{"formula": "pyrite-type CdS₂", "xc": "PBE", "volume [Å³ per atom]": 21.9}
{"formula": "tungsten molybdenum oxide (WMoO₆)", "sg": "No. 103", "case": "-2.4% equibiaxial strain in (001), other strain components zero", "xc": "rSCAN", "calculated band gap [eV]": 1.30}
{"formula": "Ag2 K1 P1 S4", "sg": "No. 121", "xc": "PBEsol", "formation energy [eV per atom]": -0.50}
{"formula": "B1 HfN", "xc": "revPBE", "volume [Å³ per atom]": 11.8, "experiment": "volume 11.53 Å³/atom (diffraction)"}
{"formula": "Ru4Ge3C", "sg": "R3", "case": "+1.5% uniaxial strain along [0001], other dimensions held", "xc": "HSE06@PBE", "remark": "doubtful: the step to a band edge, which was taken from another method's bands, may not hold here", "calculated smallest direct gap [eV]": 0.557}
{"formula": "ScAlN2", "sg": "R-3m", "xc": "SevenNet-0 (machine-learned potential)", "formation energy [eV per atom]": -1.52}
{"formula": "Br1 Ca2 Cl1 H2", "sg": "No. 99", "case": "biaxial ε_∥ = -3%, (001) plane", "xc": "r2SCAN+D3(BJ)", "energy relative to the unstrained cell [meV/atom]": 7.674, "mean in-plane stress, positive in tension [GPa]": -2.330}
{"formula": "SrCaMn2Bi4", "sg": "P4mm", "case": "-1.2% uniaxial strain along [100]", "xc": "PBE", "remark": "not the ground state", "volume [Å³ per atom]": 28.8}
{"formula": "fcc Cu", "case": "[110] axis strained by +1.6%, remaining dimensions unchanged", "xc": "PBEsol", "density of states within about 0.2 eV of the Fermi level [states/eV per atom]": 0.301, "mean Fermi velocity [10⁵ m/s]": 10.83, "energy relative to the unstrained cell [meV/atom]": 2.313, "uniaxial stress, positive in tension [GPa]": 3.861}
{"formula": "YScO3", "sg": "R-3", "xc": "PBEsol", "calculated smallest direct gap [eV]": 4.566}
{"formula": "nickel oxide (NiO)", "sg": "No. 129", "xc": "LDA", "density of states within about 0.4 eV of the Fermi level [states/eV per atom]": 0.767}
{"formula": "Ga5PSb4", "sg": "P4/mmm", "xc": "PET-OMAD-S (machine-learned potential)", "remark": "doubtful: it relaxed to a cell whose proportions differ from the given one's by over 8%", "volume [Å³ per atom]": 21.4}
{"formula": "tantalum niobium nitride (Ta₂Nb₃N₅)", "sg": "No. 12", "case": "P = 16 GPa", "xc": "r2SCAN+SOC", "calculated band gap [eV]": 0.00}
{"formula": "barium tin sulfide (BaSnS₂)", "sg": "No. 14", "case": "under uniaxial strain of +1% in the [010] direction", "xc": "PBEsol", "electron effective mass [electron masses]": 0.69}
{"formula": "Hf1 O4 Si1", "sg": "No. 65", "xc": "GW (G₀W₀@LDA)", "calculated band gap [eV]": 4.04, "experiment": "Hf1 O4 Si1 (amorphous): band gap 6.0 eV"}
{"formula": "alpha-Ga₂O₃", "case": "biaxial ε_∥ = -0.8%, (0001) plane", "xc": "PBEsol", "volume [Å³ per atom]": 9.6, "experiment": "unstrained Ga2O3 (C2/m): volume 10.44 Å³/atom (273 K, diffraction)"}